Mo6TlS8 (R-3), selenium substitutional on sulfur (3-fold site), 1 out of 16
functional: GFN1-xTB (tight binding)
density of states within about 0.4 eV of the Fermi energy: 1.022 states/eV per atom

Sr2PbSnO6 (P21/c), neutral O vacancy (site 1 of 3), 40-atom cell
functional: N12
computed largest energy gap near the Fermi level: 0.973 eV
computed energy separation between the highest filled and lowest empty states: 0.973 eV

NbCo3Al2 (P4/mmm)
functional: r2SCAN meta-GGA
ΔE_f: -0.37 eV atom⁻¹

SnTaNbO6 (Cm)
functional: DFT-LDA
computed E_g^dir: 2.620 eV

LaRuSi2 (P21/m), gold substitutional on ruthenium, 1 out of 8
functional: r2SCAN+SOC
remark: doubtful: it includes the strain energy of another functional's geometry
energy of substitution: 0.92 eV

ZrNi2In5 (I4/mmm)
functional: DFT-LDA
density of states within about 0.2 eV of the Fermi energy: 0.372 states/eV per atom

CuInSnS4 thiospinel (Imma), tellurium substitutional on sulfur (next to 1 Cu, 2 In and 1 Sn), 1 out of 16
functional: HSE06 hybrid DFT
computed largest energy gap near the Fermi level: 0.841 eV
computed energy separation between the highest filled and lowest empty states: 0.841 eV
lab value: undoped CuInSnS4 (alloy, Fd-3m): band gap 1.52 eV (UV-vis-NIR spectroscopy)

La4Y4Bi3Sb (I4mm)
functional: r2SCAN meta-GGA
density of states within about 0.4 eV of the Fermi energy: 0.890 states/eV per atom
Hill-averaged shear modulus G_H: 32.86 GPa
VRH Young's modulus: 82.46 GPa
mixing enthalpy with respect to P4/nmm LaYBi and P4/nmm LaYSb: 1.096 meV per atom
ν_H: 0.255
isotropic aggregate V_P: 3.755 km/s

Au2Ag7 (P-62m)
functional: r2SCAN meta-GGA
ΔE_f: -0.02 eV atom⁻¹

ScSbSe2Te (Cm), nanosheet, 3 ML
functional: r2SCAN+D3(BJ)
remark: doubtful
E_vac − E_F: 4.47 eV

W3CoB3 (Cmcm), neutral B interstitial, 42-atom cell, from the pure elements
functional: r2SCAN meta-GGA
formation energy: 3.88 eV

Ti2MoGe6 (C222), (001) surface, 20.1 Å thick
functional: rMS-RPBEl
E_vac − E_F: 3.80 eV

CrRu3 (P63/mmc), (0001) surface, 6.3 Å thick
functional: MGGAC
remark: doubtful
E_vac − E_F: 4.72 eV

Sr2CoAuN (P4/mmm)
functional: DFT (PBEsol)
density of states within about 0.4 eV of the Fermi energy: 0.437 states/eV per atom

Ti2Ni (I4/mcm), neutral nickel antisite on the titanium site, 24-atom supercell, Ni-rich conditions
functional: PET-OMat-S (machine-learned potential)
formation energy: -0.67 eV

CaPdIn2 (Cmcm), (001) surface, 3.9 Å thick
functional: r2SCAN meta-GGA
E_vac − E_F: 3.67 eV

Hf3RhPd2Al3, slab cut parallel to the (10-10) plane, approximately 12 Å thick, indexed in the unit cell of the ordered structure
functional: HSE06 hybrid DFT
E_vac − E_F: 3.97 eV

La6RuSn2 (P-62m), (10-10) surface, 14.5 Å thick
functional: r2SCAN meta-GGA
specific surface energy: 0.87 J/m²

MgSnGe2O6 (C2/c), (001) surface, 8.0 Å thick
functional: HSE06 hybrid DFT
mean distance to the closest neighbouring atom: 1.794 angstrom
film thickness t from the outermost nuclear positions: 6.955 angstrom
smallest interatomic separation: 1.703 angstrom

CoNi2Cu2Al5 (P4mm)
functional: DFT (PBEsol)
density of states within about 0.2 eV of the Fermi energy: 0.340 states/eV per atom
largest local magnetic moment (spin contribution): 0.455 Bohr magnetons

TaPt2Pd (Pmmn), (001) surface, 14.5 Å thick
functional: HISS
density of states within about 0.2 eV of the Fermi energy: 0.319 states/eV per atom

Au8Ga3Sn2 (C2/m)
functional: r2SCAN meta-GGA
a-axis length: 13.85 angstrom
cell length b: 7.840 angstrom
lattice parameter c: 5.051 angstrom
density: 12.51 g/cm^3
mean distance to the closest neighbouring atom: 2.619 angstrom
angle β between the conventional lattice vectors a and c: 101.8 degrees

VSiTe (P4/nmm), nanosheet, 3 ML
functional: r2SCAN+D3(BJ)
mean distance to the closest neighbouring atom: 2.568 angstrom
separation of the outermost nuclei along the surface normal: 25.55 angstrom
mean layer spacing: 9.596 angstrom

Rb2K2BeAs2 (R-3m), (11-20) surface, 8.5 Å thick
functional: r2SCAN meta-GGA
specific surface energy: 0.34 J/m²

HgZn3SSe3 (Cm), (010) surface, 10.0 Å thick
functional: HSE06 hybrid DFT
EA: 3.96 eV

Sr6IrPt (P-31c), neutral Sr-on-Pt antisite, 32-atom cell
functional: MS2
density of states within about 0.4 eV of the Fermi energy: 0.680 states/eV per atom

Ag3Cu2 (I4/mmm), (110) surface, 7.9 Å thick
functional: DFT-LDA
E_vac − E_F: 4.78 eV

AgCu3 (P4/mmm), (110) surface, 9.5 Å thick
functional: r2SCAN meta-GGA
density of states within about 0.2 eV of the Fermi energy: 0.294 states/eV per atom

Nb2Ru (I4/mmm), (001) surface, 14.4 Å film
functional: r2SCAN meta-GGA
specific surface energy: 3.32 J/m²

RuGa2 (Fddd), cobalt substitutional on ruthenium, 1 out of 16
functional: HSE06 hybrid DFT
computed largest energy gap near the Fermi level: 0.207 eV
computed energy separation between the highest filled and lowest empty states: 0.207 eV
total spin moment per cell: 1 Bohr magnetons
largest local magnetic moment (spin contribution): 1.434 Bohr magnetons
lab value: undoped RuGa2 (Fddd): optical gap 0.85 eV (300 K, direct)

MgPt2Al (I4/mmm), (100) surface, 10.2 Å film
functional: DFT-LDA
density of states within about 0.2 eV of the Fermi energy: 0.423 states/eV per atom

monoclinic tantalum ditelluride (C2/m), lanthanum substitutional on tantalum (site 1 of 2), 1 out of 9
functional: rev-vdW-DF2
density of states within about 0.4 eV of the Fermi energy: 0.523 states/eV per atom